Calculated properties

formula	space group	theory	remark	result	experiment
chalcopyrite CuInS2	I-42d	r²SCANh	-	enthalpy of formation -0.69 eV/atom	formation enthalpy = -222 kJ/mol (give or take 0.034, from 902 to 1,110 K, by Knudsen-cell mass spectrometry)
Be2BP2	No. 10	r²SCAN	-	calculated minimum vertical gap between the valence and conduction bands 1.05 eV	-
SmRh2Si2	No. 139	GGA-PBE	-	enthalpy of formation -1.10 eV/atom	-
Ca2Pt2In	No. 71	r²SCAN	-	crystallographic density Dx 8.62 g/cm³; formation energy ΔEcp relative to the most competing phases 21 meV/atom; atomisation energy per atom 4.55 eV/atom; DOS(EF) 0.43 per eV per atom	-
palmierite-type Sr3V2O8	-	PBE0	-	calculated bandgap energy 6.17 eV	band gap = 3.75 eV (powder, UV-vis diffuse reflectance)
ZnNiF6	No. 148	r²SCAN	-	shear elastic modulus 37 GPa; E 87 GPa	-
LiIrO3	No. 70	r²SCAN	the magnetic order is undecided	net magnetic moment μ 0.40 μB per atom	-
half-Heusler LuNiBi	-	r²SCAN	-	crystallographic density Dx 11.47 g/cm³; atomisation energy per atom 4.45 eV/atom	-